Calculated properties

We ran r2SCAN+U on NiNbSbO6 [P-421m] and found that its shear modulus is 84 GPa and its Young's modulus is 219 GPa. We ran r2SCAN+rVV10 on Cl₂Na₂SSn [Imm2] and found that its shear modulus is 18 GPa and its Young's modulus is 44 GPa. We ran r²SCAN on rutile chromium dioxide and found that its shear modulus is 125 GPa and its Young's modulus is 321 GPa. We ran r²SCAN on CMgZn [F4̄3m] and found that its shear modulus is 83 GPa and its Young's modulus is 203 GPa. We ran r2SCAN+rVV10 on Fe₂RuSe₃Te₃ [P2₁2₁2₁] and found that its shear modulus is 93 GPa and its Young's modulus is 221 GPa. When N₅Sr₃Y₃ [Cm] is calculated with GGA-PBEsol, the shear modulus is 56 GPa and the Young's modulus is 137 GPa. When BCoMo [Pnma] is calculated with r²SCAN, the shear modulus is 195 GPa and the Young's modulus is 489 GPa. We ran r²SCAN on In₅O₂ [P3̄m1] and found that its shear modulus is 15 GPa and its Young's modulus is 41 GPa. When Li2Th2Si3 [Cmcm] is calculated with r²SCAN, the shear modulus is 51 GPa and the Young's modulus is 128 GPa. When Sc₃Se₄ [Pm3̄m] is calculated with r2SCAN+rVV10, the shear modulus is 53 GPa and the Young's modulus is 132 GPa. When Al₆Ga₄GeO₂₀Pb₃ [C2/m] is calculated with r²SCAN, the shear modulus is 62 GPa and the Young's modulus is 159 GPa. When GaZr2SbO8 [Immm] is calculated with r²SCAN, the shear modulus is 99 GPa and the Young's modulus is 257 GPa. We ran r2SCAN+rVV10 on K2AgAu2 [Immm] and found that its shear modulus is 17 GPa and its Young's modulus is 46 GPa. We ran r2SCAN+rVV10 on AlAs₂Ga₃Li₂Te₄ [Cm] and found that its shear modulus is 17 GPa and its Young's modulus is 45 GPa. We ran r²SCAN on MnZn3 [Pnma] and found that its shear modulus is 45 GPa and its Young's modulus is 117 GPa. We ran r2SCAN+rVV10 on NbTe₃ [Cmcm] and found that its shear modulus is 26 GPa and its Young's modulus is 65 GPa. We ran r²SCAN on Cd₂SSe₇Si₃ [P1] and found that its shear modulus is 16 GPa and its Young's modulus is 42 GPa. We ran r2SCAN+rVV10 on In₂Se₂Te [I4₁md] and found that its shear modulus is 12 GPa and its Young's modulus is 29 GPa. When AlMo₃Re₄ [Im3̄m] is calculated with GGA-PBEsol, the shear modulus is 132 GPa and the Young's modulus is 347 GPa. When O₇Ta₆ [Fm3̄m] is calculated with r²SCAN, the shear modulus is 156 GPa and the Young's modulus is 392 GPa. When CNTi₂ [I4₁/amd] is calculated with r²SCAN, the shear modulus is 213 GPa and the Young's modulus is 510 GPa. As measured, CNTi2 (alloy, Fm-3m) has a Young's modulus of 430 GPa (sound velocity). We ran r²SCAN on Mg₂N₅Ti₃ [R3̄m] and found that its shear modulus is 179 GPa and its Young's modulus is 427 GPa. We ran r2SCAN+rVV10 on AsGa₂LiSe₂ [I4̄m2] and found that its shear modulus is 25 GPa and its Young's modulus is 65 GPa. When MgCo₂S₄ (magnesium cobalt sulfide) [Fd3̄m] is calculated with r²SCAN, the shear modulus is 47 GPa and the Young's modulus is 122 GPa. When Ga₃Lu₃Mo₂O₁₂ [Ia3̄d] is calculated with r2SCAN+U, the shear modulus is 70 GPa and the Young's modulus is 186 GPa. We ran r2SCAN+rVV10 on As₂O₂S [P1] and found that its shear modulus is 8 GPa and its Young's modulus is 20 GPa. We ran r2SCAN+rVV10 on Cd₂SiTe₄ [Pc] and found that its shear modulus is 16 GPa and its Young's modulus is 41 GPa. We ran r2SCAN+rVV10 on AsCsSb [C2/m] and found that its shear modulus is 11 GPa and its Young's modulus is 28 GPa. When scheelite yttrium lithium fluoride is calculated with r²SCAN, the shear modulus is 34 GPa and the Young's modulus is 90 GPa. In the lab, it shows a shear modulus of 32 GPa and a Young's modulus of 75 GPa. When C₆Ca₂Y [C2/m] is calculated with r²SCAN, the shear modulus is 35 GPa and the Young's modulus is 91 GPa. When Nb₃Si₂ [P4/mbm] is calculated with r²SCAN, the shear modulus is 121 GPa and the Young's modulus is 304 GPa. We ran r2SCAN+rVV10 on Cu₄K₂Si₃Te₉ [Im3̄] and found that its shear modulus is 8 GPa and its Young's modulus is 20 GPa.